First-principles data

Within r²SCAN+rVV10, tetragonal Mn2Au3Sb3 (I-4m2, No. 119) is found to have a mean atomic volume of 23.4 Å³ per atom.

oP10-iron tetraboride was studied in DFT (r2SCAN), where its bulk modulus K equals 283 GPa. In the lab, it shows a bulk modulus of 252 GPa (orthorhombic Pnnm, 300 K, single crystal X-ray diffraction in diamond anvil cell).

hexagonal SrGa4O7 (P63/m, No. 176) was studied in r²SCANh, where its computed band gap equals 4.67 eV.

Sn3O5 (Pbca) was studied in r²SCAN+rVV10, where its density equals 6.53 g/cc, its energy relative to competing phases equals 11 meV atom⁻¹ and its atomisation energy per atom equals 4.90 eV atom⁻¹.

cubic cobalt pernitride (CoN2) (Pa-3, No. 205) was studied in hybrid DFT (HSE06), where its computed band gap equals 0.00 eV.

rhombohedral V3AlBi (R3m, No. 160) (treated as non-magnetic) was studied in r²SCAN+rVV10, where its density equals 7.17 g/cc, its atomisation energy per atom equals 4.30 eV atom⁻¹ and its DOS at E_F equals 0.606 per eV per atom.

CrZn3P4 (P21/c) was studied in r²SCAN+rVV10, where its density equals 4.78 g/cc, its energy relative to competing phases equals 79 meV atom⁻¹, its atomisation energy per atom equals 3.15 eV atom⁻¹ and its DOS at E_F equals 0.08 per eV per atom.

Within hybrid DFT (HSE06), BaRu2O6 (P-31m) is found to have a formation energy of -1.50 eV atom⁻¹.

Within DFT (r2SCAN), BaSnNbN3 (P21/c) is found to have a formation energy of -0.86 eV atom⁻¹.

triclinic zinc thioaluminate (ZnAl2S4) (P1, No. 1) was studied in DFT (r2SCAN), where its formation energy equals -1.08 eV atom⁻¹.

Y2MnBBi (Cmmm) was studied in r²SCAN+rVV10, where its mean atomic volume equals 21.8 Å³ per atom.

monoclinic InGaSb4 (Cm, No. 8) was studied in r²SCAN+rVV10, where its formation energy equals -0.11 eV atom⁻¹.

monoclinic Zn4TiO5 (Pm, No. 6) was studied in r²SCAN+U, where its largest local moment equals 0.13 Bohr magnetons, its magnetization equals 0.00 T, its spin polarization ratio at the Fermi energy (absolute value) equals 45 % and its E(lowest non-FM order) − E(FM) equals 9 meV per magnetic atom.

Within r²SCAN+U, monoclinic NbV2O6 (Cc, No. 9) is found to have a total magnetic moment per atom of 0.33 μ_B/atom.

rhombohedral Mg5Te4S (R3m, No. 160) was studied in r²SCAN+rVV10, where its formation energy equals -1.11 eV atom⁻¹.

Within r²SCAN+rVV10, monoclinic titanyl nitrate (TiO(NO3)2) (P21/c, No. 14) is found to have a density of 2.39 g/cc, an energy relative to competing phases of 37 meV atom⁻¹ and an atomisation energy per atom of 4.60 eV atom⁻¹.

Mo (Pm-3n) (no spin) was studied in DFT (r2SCAN), where its formation energy equals 0.11 eV atom⁻¹.

The (0001) facet of rhombohedral manganese metasilicate (MnSiO3) (R-3, No. 148) was studied in r²SCAN+U, where its E_surf equals 0.86 J m-2.

Within r²SCAN+rVV10, hexagonal tricopper arsenide (Cu3As) (P63/mmc, No. 194) (treated as non-magnetic) is found to have a mean atomic volume of 13.5 Å³ per atom. Measurements on Cu3As (P-3c1) find a volume of 13.48 Å³/atom (diffraction).

Within DFT (r2SCAN), Cr4CH2 (Pbam) is found to have a mean atomic volume of 8.8 Å³ per atom.

Within DFT (r2SCAN), orthorhombic SrAlSbO4 (Pnma, No. 62) is found to have a total magnetic moment per atom of 0.00 μ_B/atom.

Within DFT (r2SCAN), orthorhombic Sc2Mn3Co (Cmcm, No. 63) is found to have a largest local moment of 3.43 Bohr magnetons, a magnetization of 0.30 T, a spin polarization ratio at the Fermi energy (absolute value) of 15 % and an E(lowest non-FM order) − E(FM) of -99 meV per magnetic atom.

Within r²SCAN+rVV10, Zr2SnO6 (P-3m1) is found to have a formation energy of -3.06 eV atom⁻¹.

Within hybrid DFT (HSE06), rhombohedral NaSrI3 (R-3, No. 148) is found to have a computed minimum direct energy gap of 4.93 eV.